Compound & Space group & System & Theory & Remark & Result & lab value \\
\hline
Sm$_4$N$_2$S$_3$ & #12 & - & r2SCAN meta-GGA & - & energy above hull 0.0 meV/atom & - \\
Co2Ni2Ir & C2/m & - & r2SCAN meta-GGA & - & field gradient Vzz (Ir) -2.94 ×10²¹ V/m²; field gradient's asymmetry (Ir) 0.57; quadrupole coupling size (Ir) 57.9 MHz; highest NQR line (Ir) 30.5 MHz & - \\
Nb-Al-Sn compound Nb$_6$AlSn & #200 & - & r2SCAN meta-GGA & - & elastic constant (C11) 297 GPa; elastic constant (C12) 102 GPa; elastic constant (C44) 47.0 GPa & - \\
Sr-Pd-Ag-Au compound SrPd$_3$AgAu & #187 & Mössbauer signal from 197Au nuclei & r2SCAN meta-GGA & - & quadrupole splitting (Au) -2.65 mm/s; field gradient Vzz (Au) -25.0 ×10²¹ V/m²; field gradient's asymmetry (Au) 0.00 & - \\
Pd3PtZn6 & P21/m & - & r2SCAN meta-GGA & - & field gradient Vzz (Pt) 1.18 ×10²¹ V/m²; field gradient's asymmetry (Pt) 0.03 & - \\
CdI2-type hafnium diselenide & - & Nb atom occupying a Hf lattice site (Nb$_{Hf}$) & HSE06 hybrid DFT & - & zero phonon line (electron capture at charge +1) 0.77 eV; relaxation energy (electron capture at charge +1) 0.31 eV; mean phonon energy (electron capture at charge +1) 21 meV; lower bound on the Huang Rhys factor (electron capture at charge +1) 14.5; classical barrier to nonradiative capture (electron capture at charge +1) 0.17 eV; emission peak if radiative (electron capture at charge +1) 0.46 eV & - \\
Ba2AlSbSe5 & Cmc21 & - & r2SCAN+rVV10 & - & rms displacement along one axis at 0 K (Ba) 0.041 Å; rms displacement along one axis at 0 K (Al) 0.053 Å; rms displacement along one axis at 0 K (Sb) 0.044 Å; rms displacement along one axis at 0 K (Se) 0.046 Å & - \\
Hf-Co-Ni compound Hf$_6$Co$_5$Ni & #71 & - & r2SCAN + spin-orbit coupling & - & magnetic anisotropy constant 0.37 MJ/m³; magnetic anisotropy energy 0.088 meV per magnetic atom; magnetic anisotropy field 3.7 T; magnetic hardness parameter 2.73; bound on the energy product 12 kJ/m³ & - \\
Co$_3$CrS$_4$ (cobalt chromium sulfide) & #8 & - & r2SCAN meta-GGA & - & formation energy -0.53 eV per atom & - \\
Ti-Ta-Rh-Au compound TiTaRhAu & #99 & Mössbauer signal from 197Au nuclei & r2SCAN meta-GGA & - & quadrupole splitting (Au) -2.47 mm/s; field gradient Vzz (Au) -23.3 ×10²¹ V/m²; field gradient's asymmetry (Au) 0.00 & - \\
GaN(10$\bar{1}$0) contacted by TaN & - & - & r2SCAN meta-GGA & - & interface energy 0.40 J/m² & - \\
Sc4CoNi2Rh & R-3m & - & r2SCAN + spin-orbit coupling & - & magnetic anisotropy constant 0.0053 MJ/m³; magnetic anisotropy energy 0.0014 meV per magnetic atom & - \\
spinel FeV$_2$O$_4$ & - & - & r2SCANh & - & net magnetic moment 0.00 μB per atom & saturation moment per atom 0.151 μB (spinel) \\
LaIrF$_7$ (lanthanum iridium fluoride) & #14 & - & r2SCAN meta-GGA & - & field gradient Vzz (Ir) -43.6 ×10²¹ V/m²; field gradient's asymmetry (Ir) 0.04 & - \\
La-Ni-Pt compound LaNiPt$_2$ & #166 & - & r2SCAN meta-GGA & - & field gradient Vzz (Pt) -26.5 ×10²¹ V/m²; field gradient's asymmetry (Pt) 0.15 & - \\
Zn4P6N12Te & I-43m & holes & HSE06 + spin-orbit coupling & - & highest power factor over relaxation time (300 K) 15 ×10¹⁰ W/(m K² s); highest power factor over relaxation time (600 K) 16 ×10¹⁰ W/(m K² s); highest power factor over relaxation time (900 K) 14 ×10¹⁰ W/(m K² s) & - \\
AgAuCl$_4$ (silver tetrachloroaurate) & #15 & p-type carriers & r2SCAN + spin-orbit coupling & The undoped crystal's own electrons and holes change the coefficient by 10 μV/K or more up to 10¹⁸ per cm³ at 600 K and up to 10¹⁹ at 900 K, and the second set's often at heavier doping and lower temperature too. Those values, of which some even have their sign reversed, hang on the gap, and on giving electrons and holes the same relaxation time. r2SCAN usually makes a gap too narrow. HSE06 gives these bands a gap of 1.83 eV & highest power factor over relaxation time (300 K) 13 ×10¹⁰ W/(m K² s); highest power factor over relaxation time (600 K) 20 ×10¹⁰ W/(m K² s); highest power factor over relaxation time (900 K) 22 ×10¹⁰ W/(m K² s) & - \\
Zr2PdAu & P4/mmm & - & r2SCAN meta-GGA & - & field gradient's asymmetry (Zr) 0.19 & - \\
Sc$_2$Co$_3$Si (scandium cobalt silicide) & #166 & - & r2SCAN + spin-orbit coupling & - & magnetic anisotropy constant 0.18 MJ/m³; magnetic anisotropy energy 0.031 meV per magnetic atom; magnetic anisotropy field 1.2 T; magnetic hardness parameter 1.26; bound on the energy product 29 kJ/m³ & - \\
P4/nmm Bi$_2$OS$_2$(001) on an I4/mcm AgAuF$_4$(100) substrate & - & - & r2SCAN+rVV10 with HSE06 band edges & - & valence offset (film less substrate) 1.59 eV; conduction offset (film less substrate) -0.05 eV & - \\
MnCrO3 & P-1 & - & r2SCAN meta-GGA & - & Neel temperature 136 K; mean field temperature 233 K; Curie Weiss temperature -207 K; magnon bandwidth 50 meV; fastest magnon speed 12 km/s & MnCrO3 (ilmenite type, triclinic): Curie-Weiss temperature -380 K (fit above 130 K, Curie-Weiss fit) \\
Li$_3$Cr$_2$O$_5$ (lithium chromium oxide) & #2 & - & r2SCAN+U & - & distance to the next valence band of its spin 0.08 eV & - \\
Fe-Pt compound FePt$_2$ & #189 & - & r2SCAN + spin-orbit coupling & - & magnetic anisotropy constant -2.20 MJ/m³; magnetic anisotropy energy -0.60 meV per magnetic atom & - \\
Ca-Hg compound Ca$_2$Hg & #62 & - & r2SCAN meta-GGA & - & field gradient Vzz (Hg) -11.4 ×10²¹ V/m²; field gradient's asymmetry (Hg) 0.79; quadrupole coupling size (Hg) 107 MHz; highest NQR line (Hg) 58.5 MHz & - \\
ordered HgGe$_{0.5}$Si$_{0.5}$As$_2$ & #82 & CB electrons & HSE06 + spin-orbit coupling & - & highest power factor over relaxation time (with a coefficient of at least 100 microvolt per K, 600 K) 1.4 ×10¹⁰ W/(m K² s); highest power factor over relaxation time (with a coefficient of at least 100 microvolt per K, 900 K) 2.7 ×10¹⁰ W/(m K² s) & - \\
α-bismuth selenide & - & - & HSEsol & - & volume 28.6 Å³ per atom & volume 28.38 Å³/atom (diffraction) \\
Ba-Mg-Ir-Ga compound BaMg$_2$IrGa & #123 & - & r2SCAN meta-GGA & - & formation energy -0.46 eV per atom & - \\
Na$_3$Sn$_2$TaSe$_6$ (sodium tin tantalum selenide) & #12 & - & r2SCAN+rVV10 shifted to the HSE06 gap & - & direct absorption at 589 nm 18 per μm & - \\
SrIr$_2$Zn$_2$B (strontium iridium zinc boride) & #123 & Mössbauer signal from 193Ir nuclei & r2SCAN meta-GGA & - & quadrupole splitting (Ir) -3.83 mm/s; field gradient Vzz (Ir) -23.8 ×10²¹ V/m²; field gradient's asymmetry (Ir) 0.51 & - \\
PdAg6Au2 & C2/m & - & r2SCAN meta-GGA & - & quadrupole coupling size (Au) 40.8 MHz; highest NQR line (Au) 20.7 MHz & - \\
YPtAs (yttrium platinum arsenide) & #194 & CB electrons & r2SCAN + spin-orbit coupling & The undoped crystal's own electrons and holes change the coefficient by 10 μV/K or more up to 10²¹ per cm³ at 300 K, up to 10²¹ at 600 K and up to 10²¹ at 900 K, and the second set's often at heavier doping and lower temperature too. Those values hang on the overlap, and on giving electrons and holes the same relaxation time. r2SCAN can close a real gap & highest power factor over relaxation time (300 K) 0.98 ×10¹⁰ W/(m K² s); highest power factor over relaxation time (600 K) 2.7 ×10¹⁰ W/(m K² s); highest power factor over relaxation time (900 K) 3.3 ×10¹⁰ W/(m K² s) & - \\
Mg-Ir-Au compound Mg$_4$Ir$_2$Au & #139 & - & r2SCAN meta-GGA & - & field gradient Vzz (Ir) -29.5 ×10²¹ V/m²; field gradient's asymmetry (Ir) 0.12 & - \\